DFT results

formula	space group	system	theory	remark	highest optical phonon frequency at Γ [cm^-1]	lab value
Cu2ZnGeS2Te2	C2	-	SevenNet-l3i5+D3(BJ) (machine-learned potential)	without LO-TO splitting	309	-
VCoSi	F-43m	-	SevenNet-l3i5 (machine-learned potential)	without LO-TO splitting	358	-
Li2MgSnTe4	I-4	-	WC	without LO-TO splitting	344	-
TiPt2Al	P4/mmm	-3% biaxial strain in the (001) plane, other dimensions held	PET-MAD-S 1.6 (machine-learned potential)	without LO-TO splitting	376	-
CaTiGe2O7	C2	-	rigid-ion Morse (force field)	without LO-TO splitting	924	-
RbAgHgSe2	I-4m2	-	PET-OMAD-S (machine-learned potential)	without LO-TO splitting	150	-
Ba4SbAsBr2	I-4m2	-	PBEsol	without LO-TO splitting	138	-
MnPtP	P4/nmm	-	MACE-MPA-0 (machine-learned potential)	without LO-TO splitting	354	-
MgZrFeGe2	C2/m	-	PBEsol	without LO-TO splitting	332	-
C3H9ISn	P2_1/m	-	HSE06+D3(BJ)	without LO-TO splitting	3182	-
NaSeO4	P-1	-	MACE-MPA-0 (machine-learned potential)	without LO-TO splitting	836	-
LaAuCu2	Amm2	-	SevenNet-l3i5 (machine-learned potential)	without LO-TO splitting	161	-
Ca2PdAu3Cd2	P3m1	-	PBEsol	without LO-TO splitting	210	-
CsPH	C2/m	-	PET-MAD-S 1.6 (machine-learned potential)	without LO-TO splitting	2231	-
CdO	Fm-3m	+2.25% uniaxial strain along [001]	LDA	without LO-TO splitting	290	unstrained CdO (rocksalt, Fm-3m): highest zone-centre phonon = 262 cm⁻¹ (infrared measurements)
CClN	I4mm	-	rVV10	without LO-TO splitting	2173	CClN (Pmmn): highest zone-centre phonon = 2210 cm⁻¹ (polycrystal, 78 K, Raman)
Mo3AlC2 MAX phase	-	-	PBEsol	without LO-TO splitting	660	-
AuInO2	R-3m	fixed AgInO2 cell	LDA	without LO-TO splitting	627	-
Ir8Ge	I4/mmm	-	PET-OMat-S (machine-learned potential)	without LO-TO splitting	181	-
PdPt3Ge8	Pm-3m	-	SevenNet-l3i5 (machine-learned potential)	without LO-TO splitting	183	-
Ni4Ag	I4/m	-	SevenNet-l3i5 (machine-learned potential)	without LO-TO splitting	245	-
UNiSb	P6_3/mmc	-	PBEsol	doubtful: this method may have relaxed the cell to another structure than the given one; without LO-TO splitting	164	-
Hf4CB	I4_1md	-	SevenNet-0 (machine-learned potential)	without LO-TO splitting	563	-
C4H5BrN2O	P-1	at a pressure of 2 GPa	PET-MAD-S 1.6+D3(BJ) (machine-learned potential)	without LO-TO splitting	3616	-
ordered Rb0.8Na0.2I	Immm	-	PET-OMat-S+D3(BJ) (machine-learned potential)	without LO-TO splitting	126	-
LiGaC	P6_3/mmc	-	PBEsol	without LO-TO splitting	658	-
ordered Mg0.25Hg0.5Zn0.25Te	P3m1	-	PET-OMAD-S (machine-learned potential)	without LO-TO splitting	258	-
MoPdTe4	P21/c	-	SevenNet-0 (machine-learned potential)	without LO-TO splitting	138	-
aluminum niobate (AlNbO4)	Cmcm	-	SevenNet-l3i5 (machine-learned potential)	without LO-TO splitting	924	-
VPd7Ge2	I4/mmm	-	MACE-MPA-0 (machine-learned potential)	without LO-TO splitting	219	-
Cu9AuSn2	P4/mmm	-	PBEsol	without LO-TO splitting	214	-
Al2Ga4SbPAs4	Cm	-	PBEsol	without LO-TO splitting	406	-